Calculated properties

Pd/Au(111) at 50 °C with an interlayer of Pt and +2% strain on the slab by VASP (RPBE) -> lowest swap energy with the first subsurface layer -0.07 eV, ΔE_ads(CO) -1.76 eV, metal–CO stretching wavenumber at the top site 471 cm⁻¹, C–O stretch frequency of on-top CO 2056 cm⁻¹
solid solution of 30 mol% SnS in SnSe, Na-doped at a level of 10^18.3 cm⁻³, after growth at 300 °C with anion share 1 by our DFT code (r²SCAN) (remark: an upper limit) -> log10(compensating charge concentration [cm^-3]) 12
Pd₄Se [Cmcm, #63] by r²SCAN -> enthalpy of formation -0.13 eV/atom
Ni₂SrGe₂ [I4/mmm, #139] by PBE -> enthalpy of formation -0.51 eV/atom
Cu₂ScGeSi [P4/nmm, #129] by r²SCAN -> magnetic moment 0.00 μB per atom
tricalcium divanadate [C2/m, #12] by r²SCAN -> enthalpy of formation -3.09 eV/atom; vs observed: Ca3V2O8 (R3c): formation enthalpy -3782.5 kJ/mol, or -3.0156 eV/atom (298 K)
Ge₇Sn on −1.2%-strained SiGe₃ by PBEsol -> magnitude of the barrier-layer strain εb 4.08 %
FeVAs₂ [Pmn2₁, #31], double counting: fixed, kelvin: 600 by PBEsol+DMFT at 600 K with a fixed double counting -> relative DMFT spectral weight of the magnetic ions at the poorer gap edge (taken as 0 for no gap or a gap set by a wide band) 0.0 %
bimetallic Pt/Ir(111) surface subjected to +2% strain at a temperature of 150 °C by our DFT code (PBE) -> d-band centre (εd) -2.58 eV, lowest swap energy with the first subsurface layer 0.51 eV, metal–CO stretching wavenumber at the top site 489 cm⁻¹, desorption temperature 413 K, coverage of CO 0.53 ML
4H-zinc monosulfide [P6₃mc, #186] by r²SCAN+rVV10 -> volume per atom 19.4 Å³ per atom; vs observed: volume 19.81 Å³/atom (4-layer polytype, diffraction)
Ba5NiPd3Cu [Cmc21] by r²SCAN -> magnetic moment 0.00 μB per atom
trithorium tetranitride [R3̄m, #166] by r²SCAN+rVV10 -> volume per atom 16.8 Å³ per atom; vs observed: volume 16.96 Å³/atom (diffraction)
Ir₂CsPS [I4mm, #107] by PBE -> volume per atom 22.5 Å³ per atom
doped AlP layer (d = 0.7 µm, N = 1·10¹⁵ cm⁻³) by diode avalanche simulation with ionisation coefficients from HSE06-matched PBE bands and PBE phonons -> voltage at breakdown 45.1 V
CrB-type NbB [Cmcm], (010) surface by PBE -> surface formation energy 3.24 J/m^2
wurtzite AlSb [P63mc] by the study of doping limits (r²SCAN, against HSE06's band edges) -> p-type pinning level E_pin − E_VBM -0.73 eV, n-type dopability limit below the conduction-band minimum (CBM) -0.09 eV
NiPtBe2 [Fm-3m] by PBE -> enthalpy of formation -0.64 eV/atom
GaAcGe [Imma, #74], (112) slab by r²SCAN -> surface formation energy 0.82 J/m^2
(Mg, Ag)-codoped CuAlO₂ (10^20.7 and 10^17.4 cm⁻³, respectively) grown at 1100 °C and a hydrogen partial pressure of 10^−0.5 bar with anion share 1 and copper share 1 by our DFT code (r²SCAN) (remark: hydrogen from H2 or its compound with the anion, whichever gives it the lower chemical potential; a lower limit) -> common logarithm of the solubility per cubic centimeter 21.50
ZnTlCl₃ [Pnma, #62] by r²SCAN+rVV10 -> density 5.30 g/cc, formation energy ΔEcp relative to the most competing phases 7 meV/atom, cohesive energy per atom 2.95 eV/atom
4H-SiC, doped with 10^20.25 cm⁻³ Al and 10^19 cm⁻³ N, grown at 1900 °C with anion share 1 by VASP (PBEsol with hybrid band edges) -> log₁₀ of the valence-band hole concentration in cm⁻³ 17.37, acceptor energy level 0.354 eV, log10(compensating charge concentration [cm^-3]) 18.69, dopant supersaturation 0.184 eV
RhRu₂LaB₂ [Cmmm, #65] by r²SCAN -> volume per atom 13.6 Å³ per atom
ScTlO₂ [R3̄m, #166] by r²SCAN -> enthalpy of formation -2.55 eV/atom
Ni₈YCa₂Sr [R3m, #160] by r²SCAN -> volume per atom 15.4 Å³ per atom
Rh₆ScP₄ [P6̄, #174], (202̄1) slab by RPBE -> activation barrier Ea for CO(ads) dissociation calculated with the RPBE functional 2.36 eV, DFT-RPBE CO dissociation barrier starting from the gas-phase molecule 0.53 eV, dissociative chemisorption energy of CO with fragments on neighbouring sites at the RPBE level 0.14 eV, RPBE transition-state energy for CO dissociation 0.53 eV, ΔE_ads of undissociated CO at the RPBE level -1.83 eV
indium orthoarsenate [Cmcm, #63] by r²SCAN+rVV10 -> magnetic moment 0.00 μB per atom
Pt₂PaBa [Fm3̄m, #225] by the learned potential PET-MAD, at its own relaxed structure and not DFT's -> volume after relaxation with a machine-learning potential only 23.69 Å³ per atom, MLFF formation energy at the MLFF-optimized geometry -0.651 eV/atom, energy above the convex hull after relaxation with a machine-learned potential alone 497 meV/atom
WSe2, doped with 10^17.5 cm⁻³ As, grown at 1025 °C with anion share 0.5 by VASP (PBEsol) (remark: an upper limit) -> log10(compensating charge concentration [cm^-3]) 12
lanthanum oxycyanamide [Fmmm, #69] by r²SCAN -> volume per atom 16.0 Å³ per atom
rhombohedral cesium trichlorogermanate [R3m, #160], S at the Cl position by the study of a defect (r²SCAN+rVV10, against HSE06's band edges) -> defect formation enthalpy at mid-gap EF under the growth conditions most favourable to the defect -0.23 eV
ZrS₂Cl₂ [P1̄, #2], (001) slab by HSE06, with the vacuum from r²SCAN+rVV10 -> ionization energy of the lowest-energy surface (HSE06) 6.75 eV, HSE06 electron affinity 4.38 eV
Mg2(acetylenedicarboxylate)(bicyclopentanedicarboxylate)(pyrazine) by our DFT code (PBE-D3) -> magnitude of the NF₃ adsorption energy 16.2 kJ mol⁻¹, magnitude of the CHF₃ adsorption energy 31.9 kJ mol⁻¹, density 0.703 g/cc, pore limiting diameter 4.3 angstrom